[HSE06 hybrid DFT] AuRb3O2 (P42/mnm, #136): theoretical minimum vertical gap between the valence and conduction bands = 3.41 eV
[DFT (PBE)] PdNi5Ti2 (Cmcm, #63): formation energy = -0.48 eV per atom
[r²SCAN+rVV10] BeHCl (Cmc21, #36), orbitals: Be Cl H: E_exf per unit area = 11.8 meV/Å^2, monolayer VBM Be(s) fraction = 1 %, monolayer VBM Be(p) fraction = 5 %, monolayer VBM Cl(s) fraction = 0.0 %, monolayer VBM Cl(p) fraction = 59 %, monolayer VBM H(s) fraction = 33 %
[r²SCAN+U+rVV10] VF4 (Fdd2, #43): formation energy = -2.97 eV per atom; vs measured: VF4 (P21/c): formation enthalpy = -321 kcal/mol (298 K)
[DFT (PBE)] Ta5Sb4 (I4/m, #87): V/N = 21.3 A^3/atom; vs measured: volume = 20.62 Å³/atom (293 K, diffraction)
[r2SCAN meta-GGA] Tl2IrLu5 (I4/mcm, #140): D_calc = 12.12 g/cm^3, cohesion energy = 4.67 eV per atom, density of states at the Fermi energy = 0.906 per eV per atom
[r²SCAN+rVV10] Pb2OsBr6 (Fm-3m): magnetic moment = 0.00 μ_B/atom
[r²SCAN+rVV10] YCuBr4 (I41/a): formation energy = -1.48 eV per atom
[DFT (PBE)] CdCuLiBr4 (I-4, #82): V/N = 29.6 A^3/atom
[r²SCAN+U] Fe2O3 (C2/c, #15): V/N = 10.9 A^3/atom; vs measured: volume = 10.07 Å³/atom (293 K, diffraction)
[DFT-LDA] Bi2InK (I4/mmm, #139): V/N = 30.9 A^3/atom
[r2SCAN meta-GGA] KSbKr2F6 (Fm-3m, #225): V/N = 20.7 A^3/atom